Computed values

Calculations on ordered Zn<sub>0.75</sub>Cd<sub>0.25</sub>Te [P-43m] with PBE+D3 yield a volume of 30 Å³/atom.

With r2SCAN+rVV10, we obtain for BaPbTi<sub>2</sub>O<sub>6</sub> [I4mm] a volume of 13 Å³/atom.

Calculations on beta-RuP<sub>4</sub> with GGA-PBE yield a volume of 16 Å³/atom. When it is measured, the volume is 15.44 Å³/atom (diffraction).

Calculations on α-Bi<sub>2</sub>Te<sub>3</sub> with PBE+D3(BJ) yield a volume of 34 Å³/atom. In experiments on it, the volume is 33.87 Å³/atom (diffraction).

With SevenNet-0 (machine-learned potential), we obtain for LiSbSe<sub>2</sub> [Cm] (remark: doubtful) a volume of 24 Å³/atom.

Calculations on Sc<sub>3</sub>Al<sub>2</sub>InN<sub>6</sub> [Cm] with vdW-DF2 yield a volume of 12 Å³/atom.

With PET-OMat-S (machine-learned potential), we obtain for ordered Sc<sub>0.5</sub>Ga<sub>0.5</sub>N [R-3m] a volume of 11 Å³/atom.

Calculations on InAlO<sub>3</sub> [Cm] with GGA-PBEsol yield a volume of 11 Å³/atom.

Calculations on AgTaO<sub>3</sub> [R-3c] with AM05 yield a volume of 12 Å³/atom. As measured, AgTaO3 (R3c) has a volume of 12.10 Å³/atom (diffraction).

Calculations on CsCl-type ScAg with PET-MAD-S 1.6 (machine-learned potential) yield a volume of 20 Å³/atom. As measured, it has a volume of 19.86 Å³/atom (diffraction).

Calculations on CdI2-type HfS<sub>2</sub> with PET-OMAD-S+D3(BJ) (machine-learned potential) yield a volume of 20 Å³/atom.

Calculations on GaAl<sub>2</sub>P<sub>3</sub> [P3m1] with GGA-PBE yield a volume of 21 Å³/atom.